Crystal & Space group & System & Method & Calculated smallest direct gap [eV] & measured \\
\hline
BeZn₃SeTe₃(010) & No. 8 & t_film = 4.1 Å & DFT-r2SCAN & 3.336 & - \\
Ca₂ZnN₂(100) & No. 139 & t_film = 3.6 Å & HSE06@PBE & 1.253 & bulk Ca2ZnN2 (crystalline Ca2ZnN2, I4/mmm): smallest direct gap 1.9 eV (powder) \\
ordered Hg₀.₅Zn₀.₅Te & No. 33 & - & DFT-HSE06 & 0.998 & - \\
CsZnBr₃(001) & No. 12 & t_film = 11.6 Å & DFT-HSE06 & 5.280 & - \\
γ-tellurium dioxide(100) & - & t_film = 10.7 Å & DFT-PBEsol & 2.803 & bulk TeO2 (alpha-TeO2 (paratellurite), P41212): smallest direct gap 3.79 eV (powder, diffuse reflectance spectroscopy) \\
LaAuAsH(112̄0) & No. 156 & t_film = 10.8 Å & sX-LDA & 0.803 & - \\
HgZn2SSe2 & Cm & (010) surface, 6.0 Å film & DFT-HSE06 & 2.437 & - \\
ordered In₀.₆Ga₀.₄P₀.₄Sb₀.₆(112̄0) & No. 160 & t_film = 6.5 Å & HISS+SOC & 1.040 & - \\
Rb₂CdO₂(010) & No. 60 & t_film = 9.5 Å & DFT-r2SCAN & 1.337 & - \\
YTaN₂O(010) & No. 26 & t_film = 6.1 Å & DFT-r2SCAN & 2.358 & bulk YTaN2O (alloy, Pnma): band gap 2.1 eV (diffuse reflectance) \\
LiNbO3-type magnesium titanate(112̄0) & No. 161 & t_film = 5.1 Å & DFT-HSE06 & 5.054 & bulk MgTiO3 (R-3): band gap 3.7 eV (298 K) \\
BaLa₂SnO₆(001) & No. 14 & t_film = 8.7 Å & HISS & 4.370 & - \\